GGA-PBEsol gives rhombohedral Sc₅BN₆ (R32) a volume per atom of 12.2 Å3/atom.
PET-OMat-S (machine-learned potential) gives Mg3P2 (P-3m1) (-1% biaxial strain in the (0001) plane) a volume per atom of 19.4 Å3/atom. Measurements on unstrained Mg3P2 (Pn-3m) find a volume of 20.75 Å³/atom (diffraction).
PET-OMAD-S (machine-learned potential) predicts that RbPbI2Br (P4/mmm) (at 1 GPa) has a volume per atom of 43.4 Å3/atom.
MACE-MPA-0 (machine-learned potential) predicts that tetragonal Pb₂FeNbO₆ (P4/mmm) (+0.8% equibiaxial strain in (001)) has a volume per atom of 13.5 Å3/atom.